KNbS3 (R3m)
functional: PET-OMat-S+D3(BJ) (machine-learned potential)
average volume per atom: 23 Å^3/atom

GaIn3O6 (R3), Vac_In[0] (site 2 of 3), simulation box of 40 atoms
functional: WC
total spin moment per cell: 3 μB
maximum atom-resolved spin moment: 0.504 μB

ScAlO3 (scandium aluminate) (Cm)
functional: MACE-MPA-0 (machine-learned potential)
average volume per atom: 11 Å^3/atom
observed: ScAlO3 (Pnma): volume = 9.30 Å³/atom (293 K, diffraction)

tellurium-I, P_Te, site fraction 1/27
functional: PBE+D3(BJ)
remark: doubtful
substitutional energy: 0.7 eV

ZrHfN2 (P-6m2), (11-20) face, film thickness 7.9 Å
functional: PBE
WF: 3.8 eV

SnHgTi2 (Pmmm), (110) face, film thickness 9.7 Å
functional: PBEsol
γ_surf: 1.2 J m-2

Al2CuNi (P2/m)
functional: PBEsol
mean density of states in a window of roughly ±0.4 eV centred on E_F: 0.370 states/eV per atom

MgCu2-type V2Zr, Cr_V, site fraction 1/16
functional: RPBE
remark: doubtful: it includes the strain energy of another functional's geometry
substitutional energy: -0.2 eV

PdTeSe (P3m1), (11-20) face, film thickness 3.9 Å
functional: PBEsol
calculated band gap E_g: 0.1 eV

K3Sb (potassium antimonide) (P6_3/mmc), (0001) face, film thickness 10.7 Å
functional: PBEsol
ionisation energy: 2.4 eV
observed: K3Sb (phase not stated): ionisation energy = 2.6 eV (film, photoelectric threshold energy, photoemission threshold)

TiHfPb2O6 (Pmm2), Ti_Pb[0], simulation box of 30 atoms
functional: PBE
total spin moment per cell: 2 μB
maximum atom-resolved spin moment: 1.328 μB

α-germanium selenide (Pnma), sheet, 2L
functional: PBE+rVV10L
EA: 3.6 eV
observed: GeSe (Pnma): electron affinity = 4.27 eV (ionisation energy less the band gap)

MgCd3S2Se2 (Cmm2)
functional: r2SCAN
a: 8.418 Å
b-axis lattice constant: 8.438 Å
lattice parameter c: 5.955 Å

Si3Ge (P-4m2), Cu_i[0], simulation box of 32 atoms
functional: mBJ
calculated max. energy gap near E_F: 0.797 eV
calculated highest occupied to lowest unoccupied eigenvalue gap: 0.000 eV

Mg4Na4Sb3P (Cm)
functional: AM05
remark: doubtful: it includes the strain energy of another functional's geometry
enthalpy of formation: -0.3 eV/atom

HfGeTe4 (Cmc2_1), (110) face, film thickness 11.5 Å
functional: vdW-DF-cx
ionisation energy: 4.7 eV

GeSi2N4 (Cc), Si_Ge[0], simulation box of 28 atoms
functional: PBE+D3(BJ)
calculated max. energy gap near E_F: 3.572 eV
calculated highest occupied to lowest unoccupied eigenvalue gap: 3.572 eV

HfNbCN (R3m)
functional: r2SCAN
mean density of states in a window of roughly ±0.4 eV centred on E_F: 0.309 states/eV per atom

BiZnK (P4/nmm)
functional: HSE06+D3(BJ)
calculated band gap E_g: 0.0 eV

RuTe2 (ruthenium ditelluride) (Pa-3), Vac_Ru[0], simulation box of 24 atoms
functional: optB86b-vdW
calculated highest occupied to lowest unoccupied eigenvalue gap: 0.000 eV

Al7SnSe6S2 (Cm), middle pair
functional: LDA
remark: doubtful: it includes the strain energy of another functional's geometry
pair binding energy (negative = bound): -0.163 eV

Co6TiSi3Ge3 (P3m1)
functional: LDA (VWN)
mean density of states in a window of roughly ±0.4 eV centred on E_F: 0.717 states/eV per atom
maximum atom-resolved spin moment: 0.000 μB

AlGa2As3 (I-4m2), (100) face, film thickness 10.2 Å
functional: LDA
EA: 4.5 eV

PtNi5 (Pmmm), (110) surface, 4.2 Å film
functional: PBE
γ_surf: 1.8 J m-2